DFT (PBE) run on KGe3P3 [Pmc21], ε_biax = +2.4% in the (001) plane, all other strains zero finished: calculated bandgap = 1.1 eV
MACE-MPA-0 (machine-learned potential) run on Li6PbO5 (lithium lead oxide) [I4mm] (remark: without LO-TO splitting) finished: top zone-centre optical mode = 599 cm-1
DFT (PBE) run on yttrium monoaluminate [R32] finished: electron band mass = 0.48 m0
DFT-LDA run on PdCrOSe [Pm], +0.8% strain applied along the [001] axis finished: distance from Pd to its farthest first-shell neighbor = 2.048 Å, mean transverse strain ε_trans = -0.409 %
MACE-MPA-0 (machine-learned potential) run on WSeTe [P-3m1], P-3m1 ordered phase, 0% dissimilar pairs (remark: doubtful: it includes the strain energy of another functional's geometry) finished: relative energy taking the P-6m2 atomic ordering with 0% unlike-species pairs as zero = 0.047 meV atom⁻¹
DFT (PBE) run on cadmium thiochromite thiospinel, (001) plane strained biaxially by +0.75% finished: highest spin magnetic moment among all atomic sites = 2.724 μ_B, energy difference ΔE with respect to the unstrained lattice = 0.660 meV atom⁻¹, ⟨σ∥⟩ (tension positive) = 0.718 GPa [experiment: unstrained CdCr2S4 (normal cubic spinel, Fd-3m): ordered moment = 3 μB (single crystal, for Cr, 2 K, SQUID magnetometry)]
optB88-vdW run on zinc-blende ZnS [F-43m] finished: Poisson's ratio (Voigt–Reuss–Hill average) = 0.311, longitudinal sound speed in the polycrystalline material = 5.300 km s⁻¹, polycrystalline shear wave velocity = 2.775 km s⁻¹, elastic Debye temperature θD = 338.8 K [experiment: Poisson's ratio = 0.28 (multispectral grade), longitudinal speed of sound = 5.51 km/s (β), transverse speed of sound = 2.56 km/s (sphalerite, mean value for mineral), Debye temperature = 315 K (zincblende)]
DFT (PBE) run on Mg2TiGeO6 [R3], +1% biaxial strain in the (0001) plane finished: mean atomic volume = 10 Å^3/atom
DFT (PBEsol) run on Hg4SnSeTe4 [R3m] finished: theoretical density = 9.311 g/cc, avg. NN distance rNN = 2.956 Å, unit-cell parameter a = 4.217 Å, cell parameter along the c axis = 52.47 Å, mean bond length between the Hg site and its 6 nearest neighbours = 2.991 Å
DFT (PBE) run on CuCl2, sheet finished: avg. NN distance rNN = 2.277 Å, vertical height h between the lowest and highest atoms = 2.769 Å, min. Cu–1NN distance = 2.277 Å, distance from Cu to its farthest first-shell neighbor = 2.277 Å
DFT (PBE) run on perovskite potassium trifluorocobaltate(II) [Pm-3m] finished: magnetization M = 0.0 μB per atom
DFT (PBEsol) run on Ca2ZrSnO6 (calcium zirconium tin oxide) [P4/mmm] finished: calculated bandgap = 2.8 eV
PET-OMat-S (machine-learned potential) run on ferrous chromate, 2D sheet, uniaxially strained in-plane by -3%, normal to a shortest lattice vector finished: energy difference ΔE with respect to the unstrained lattice = 6.001 meV atom⁻¹, uniaxial membrane stress (negative in compression) = -2.665 N/m
PET-OMAD-S (machine-learned potential) run on Sc2AlN3 (scandium aluminum nitride) [I4/mmm] finished: Hill-averaged shear modulus GH = 166.0 GPa, E_Hill = 393.4 GPa, elastic stiffness coefficient c11 = 433.2 GPa, elastic stiffness coefficient c12 = 62.02 GPa, elastic stiffness coefficient c13 = 121.2 GPa, elastic stiffness coefficient c33 = 397.1 GPa
DFT (PBE) run on YScInN3 [P3m1], +1.5% biaxial strain in the (0001) plane finished: static k value = 60
DFT (PBE) run on intermetallic Cu2NiSn [F-43m] finished: calculated bandgap = 0.0 eV
r2SCAN+rVV10 run on SnZnO2 (tin zinc oxide) [P4mm] finished: electron band mass = 0.50 m0
LAK run on layered perovskite distrontium titanate, ε_biax = +2% in the (110) plane, all other strains zero (remark: doubtful) finished: harmonic mean of the directional hole effective masses = 1.593 m0
DFT (PBEsol) run on Fe6CoPd [Amm2] finished: unit-cell parameter a = 4.017 Å, cell parameter along the b axis = 5.770 Å, cell parameter along the c axis = 8.085 Å, theoretical density = 8.868 g/cc, avg. NN distance rNN = 2.445 Å, min. Pd–1NN distance = 2.477 Å
DFT (r2SCAN) run on Cu2InGaO4 [P-3m1] finished: calculated bandgap = 0.6 eV
DFT (PBE) run on Ni2Pt2GeSi3 [P4mm], (001) plane strained biaxially by +2% finished: mean atomic volume = 14 Å^3/atom
PET-MAD-S 1.6 (machine-learned potential) run on W3MoGeSi7 [Cm], +2.4% biaxial strain in the (001) plane finished: mean atomic volume = 14 Å^3/atom
SCAN run on cubic lanthanum aluminium oxide, (110) plane strained biaxially by +3% finished: energy difference ΔE with respect to the unstrained lattice = 26.06 meV atom⁻¹, ⟨σ∥⟩ (tension positive) = 12.56 GPa
DFT (PBEsol) run on NbTaSrLi2O7 [I4mm], -1% strain applied along the [001] axis finished: mean atomic volume = 12 Å^3/atom